PBEsol predicts that tetragonal lead zirconium ruthenium oxide (Pb$_2$ZrRuO$_6$) in I4mm has a volume of 13.1 Å³/atom.
PET-OMat-S (machine-learned potential) predicts that Ag2CuSn in P3m1 (at 8 GPa) has a volume of 17.1 Å³/atom.
r2SCAN predicts that trigonal yttrium aluminum nitride (YAl$_3$N$_4$) in P3m1 has a volume of 12.2 Å³/atom.
PET-OMAD-S+D3(BJ) (machine-learned potential) predicts that tetragonal yttrium scandium indium nitride (YSc$_2$InN$_4$) in I$\bar{4}$m2 (+2% biaxial strain in the (001) plane) has a volume of 12.4 Å³/atom.
MACE-MPA-0 (machine-learned potential) predicts that CaZrTa2O8 in C2 (-1% biaxial strain in the (100) plane) has a volume of 12.0 Å³/atom.
r2SCAN predicts that TiNbCo6 in P4/mmm (+0.75% biaxial strain in the (001) plane) has a volume of 11.5 Å³/atom.
PBE predicts that trigonal cadmium mercury zinc sulfide (Cd$_2$HgZnS$_4$) in P3m1 (-1% uniaxial strain along [11-20]) has a volume of 24.8 Å³/atom.
PET-MAD-S 1.6 (machine-learned potential) gives orthorhombic zirconium oxide (ZrO$_2$) in Pca2$_1$ (+3% uniaxial strain along [010]) a volume of 11.5 Å³/atom. In the lab, unstrained ZrO2 (Pca21) shows a volume of 11.28 Å³/atom (diffraction).
LDA predicts that ilmenite NaSbO$_3$ (+1% biaxial strain in the (0001) plane) has a volume of 12.9 Å³/atom. In the lab, unstrained NaSbO3 (R-3) shows a volume of 12.92 Å³/atom (diffraction).
r2SCAN gives KI in Fm-3m (at 2 GPa) a volume of 39.6 Å³/atom. Measurements on KI (Fm-3m) at ambient pressure find a volume of 43.78 Å³/atom (diffraction).
PBE+U gives monoclinic sodium titanium chromium oxide (Na$_2$Ti$_7$Cr$_2$O$_{19}$) in C2/m a volume of 11.8 Å³/atom.
rigid-ion Morse (force field) predicts that Ni$_2$SiO$_4$ spinel (-1.2% biaxial strain in the (111) plane) has a volume of 9.3 Å³/atom. In the lab, unstrained Ni2SiO4 (Fd-3m) shows a volume of 9.30 Å³/atom (296 K, diffraction).
PBE+D3(BJ) predicts that In4Ga2PAs5 in C2 has a volume of 26.3 Å³/atom.
Vashishta (force field) gives high quartz (SiO$_2$) a volume of 13.3 Å³/atom. Experimentally, it has a volume of 13.23 Å³/atom (diffraction).
r2SCAN+rVV10 predicts that anatase TiO$_2$ has a volume of 11.4 Å³/atom. In the lab, it shows a volume of 11.17 Å³/atom (diffraction).
PBE predicts that SnPb2S3 in Immm (+3% biaxial strain in the (001) plane) has a volume of 27.6 Å³/atom.